Calculated properties

orthorhombic CTe$_2$ (carbon ditelluride) [Cmce] / r2SCAN+D3(BJ) / density 4.336 g/cm³ / mean distance to the nearest neighbour 1.908 Å / lattice constant b 6.343 Å / mean distance from the Te site to its first shell of neighbours 1.908 Å
tetragonal Zn$_8$Pt [I4/mmm] / r2SCAN / density 9.434 g/cm³ / mean distance to the nearest neighbour 2.697 Å / lattice constant a 8.169 Å / lattice constant c 3.788 Å / mean distance from the Zn site to its 12 nearest neighbours 2.708 Å
HfNbCS [P3m1] / r2SCAN / density 9.169 g/cm³ / mean distance to the nearest neighbour 2.342 Å / lattice constant a 3.355 Å / lattice constant c 23.44 Å
tetragonal Zn$_5$Ni$_4$ [I4/mmm] / r2SCAN / density 8.668 g/cm³ / mean distance to the nearest neighbour 2.505 Å / lattice constant a 7.716 Å / lattice constant c 3.615 Å / mean distance from the Ni site to its 12 nearest neighbours 2.553 Å
tetragonal AlCuSeS [P$\bar{4}$] / r2SCAN / density 4.203 g/cm³ / mean distance to the nearest neighbour 2.324 Å / lattice constant a 5.444 Å / lattice constant c 10.75 Å / mean distance from the Al site to its 4 nearest neighbours 2.331 Å
orthorhombic ordered Sn$_3$Al$_{0.5}$Ga$_{0.5}$N [Amm2] / r2SCAN / density 6.772 g/cm³ / mean distance to the nearest neighbour 2.522 Å / lattice constant a 9.934 Å / lattice constant b 3.250 Å / lattice constant c 12.71 Å / mean distance from the Sn site to its 2 nearest neighbours 2.421 Å
hexagonal Zn$_3$Pd$_2$Ce [P6/mmm] / PBEsol / density 8.925 g/cm³ / mean distance to the nearest neighbour 2.689 Å / lattice constant a 5.232 Å / lattice constant c 4.309 Å / mean distance from the Pd site to its 12 nearest neighbours 2.826 Å [experiment: a = 5.384, c = 4.277 Å (X-ray diffraction)]
cubic GaFeMnV [P$\bar{4}$3m] / r2SCAN (remark: doubtful) / density 7.196 g/cm³ / mean distance to the nearest neighbour 2.554 Å